First-principles data

Compound; Space group; System; experiment; Theory; Result
rock-salt PbTe; Fm-3m; -; volume 33.61 Å³/atom (298 K, diffraction); PBEsol; volume 33.5 Å³/atom
rhombohedral Zr2Nb2CrC5; R-3m; -; -; PET-OMat-S (machine-learned potential); lowest optical phonon at the zone centre (negative if imaginary) 102.0 cm⁻¹
Hf2SnS3Se3; -; free-standing 2D crystal, isotropic in-plane strain of +3%; -; PBEsol; ionization energy 6.21 eV
orthorhombic SrBaTi2O6; Amm2; -; Ba0.5Sr0.5TiO3 (alloy, Pm-3m): electronic permittivity 5.48 (298 K, square of refractive index, film deposited at 50% OMR, refractive index squared), refractive index 2.37 (film, at 600 nm, 298 K); PBE; "lowest optical phonon at the zone centre (negative if imaginary) -52.85 cm⁻¹; mean electronic relative permittivity 5.802; long-wavelength refractive index (mean over directions) 2.409"
cubic KNbO3; -; biaxially strained by +1% in the (001) plane; -; PBE; lowest optical phonon at the zone centre (negative if imaginary) -281.7 cm⁻¹
γ-TiCu; P4/nmm; -; -; PBE; "density of states within about 0.2 eV of the Fermi level 0.618 states/eV per atom; mean Fermi velocity 3.670 10⁵ m/s; energy relative to the CuPt type structure -248.5 meV/atom"
orthorhombic EuPtSb; Pnma; -; -; PBE+U; energy of formation -0.96 eV/atom
α-Ti3C2Si; -; biaxially strained by +1.6% in the (0001) plane; -; PBEsol; strain normal to the (0001) plane -0.917 %
AgInAu2Sn; P3m1; at 2 GPa; -; PBE; volume 21.9 Å³/atom
cubic Ge5SiN8; F-43m; biaxially strained by +3% in the (111) plane; -; PBE; "lattice constant a 8.368 Å; density 5.711 g/cm³; mean distance to the nearest neighbour 1.929 Å; shortest distance from N to its first shell of neighbours 1.823 Å; longest distance from N to its first shell of neighbours 2.068 Å; strain normal to the (111) plane -0.802 %"
B2 NiAl; Pm-3m; -; volume 11.96 Å³/atom (diffraction); MACE-MPA-0 (machine-learned potential); volume 12.0 Å³/atom
trigonal CoNiGe; P3m1; -; -; PBE; "density of states within about 0.2 eV of the Fermi level 0.765 states/eV per atom; spin polarisation near the Fermi level -16.09 %; largest spin moment on one atom 0.557 μB; Drude plasma energy (mean over directions) 3.919 eV; Drude plasma energy (in the basal plane) 4.380 eV; Drude plasma energy (along c) 2.776 eV"